Calculated properties

compound	space group	functional	remark	V/N [Å³/atom]	observed
Mn-Cu-In compound Mn₃CuIn₄	#139	SevenNet-0 (machine-learned potential)	not the ground state	17.8	-
Zr-Sc-Pb compound Zr₃Sc₅Pb₈	#8	DFT (PBEsol)	-	24.2	-
Zr-Ag-In compound Zr₅AgIn₄	#123	MACE-MPA-0 (machine-learned potential)	-	21.7	-
MgMnNi2N	P4/mmm	r2SCAN meta-GGA	-	11.6	-
Co-Pt-Cu compound CoPt₂Cu₄	#71	DFT (PBEsol)	-	12.4	-
SnSSe	#186	CHGNet 0.3.0+D3(BJ) (machine-learned potential)	-	23.5	-
Cu₂O (copper oxide)	#96	r2SCAN+D3(BJ)-ATM	-	12.5	Cu2O (Pn-3m): volume = 12.97 Å³/atom (diffraction)
ordered V₃As₀.₅P₀.₅	#200	DFT (PBEsol)	-	12.4	-